[r²SCAN] MoReIrGe (F-43m): DOS within ~0.2 eV of EF = 1.006 states/eV per atom, average Fermi velocity = 2.898 10⁵ m/s
[LDA] CuNbO3 (C2/m): calculated direct band gap = 1.171 eV; vs experiment: smallest direct gap 2.09 eV (powder, diffuse reflectance)
[LDA] RhCuZn4 (C2/m): DOS within ~0.2 eV of EF = 0.344 states/eV per atom
[BEEF-vdW] ordered Ba0.5Ca0.5CdBi2 (Imma) (remark: doubtful: it includes the strain energy of another functional's geometry): formation energy = -0.43 eV per atom
[r²SCAN] HfNbCoGe2 (C2/m), +2% isotropic strain within the (001) plane: DOS within ~0.2 eV of EF = 0.523 states/eV per atom, E_strained − E_unstrained = 11.30 meV atom⁻¹, ⟨σ∥⟩ (tension positive) = 5.696 GPa
[HSE06+D3] C16H4Br4N4 (P-1) (remark: doubtful): orientationally averaged effective hole mass (harmonic average) = 1.100 m_e
[PBEsol] GdAl2 (Fd-3m): calculated bandgap = 0.00 eV
[PBEsol+SOC] TaCr2Co5 (Cmmm): DOS within ~0.2 eV of EF = 1.199 states/eV per atom
[BEEF-vdW] ZnNiO2 (R3m), spins parallel: DOS within ~0.4 eV of EF = 0.492 states/eV per atom, spin polarisation in the vicinity of the Fermi level = -88.82 %, highest spin magnetic moment among all atomic sites = 1.526 μ_B
[HSE06] NaLi2CrO4 (I-42m), P = 10 GPa: highest spin magnetic moment among all atomic sites = 0.978 μ_B
[PBEsol] ordered Cs0.4Na0.2Li0.4Br (P1), -3% strain applied along the [100] axis: largest Cs–ligand distance in the first coordination shell = 3.653 Å, average transverse strain = 0.996 %
[rVV10] AsSF (P2_1): average distance from the S site to its 2 nearest neighbors = 2.322 Å
[LDA] cesium hexafluoromanganate(IV) (P-3m1), -1% isotropic strain within the (0001) plane: highest spin magnetic moment among all atomic sites = 2.630 μ_B, E_strained − E_unstrained = 1.005 meV atom⁻¹, ⟨σ∥⟩ (tension positive) = -0.713 GPa
[PET-OMat-S (machine-learned potential)] Ru3CoNiAl5 (P4mm), P = 12 GPa: volume per atom = 12.2 Å³/atom
[r²SCAN] Ga4Al2N5P (Cm), P = 2 GPa: largest P–ligand distance in the first coordination shell = 2.224 Å, relative change in volume ΔV/V0 = -1.134 %
[PBEsol] K2MgH4 (I4/mmm): formation energy = -0.29 eV per atom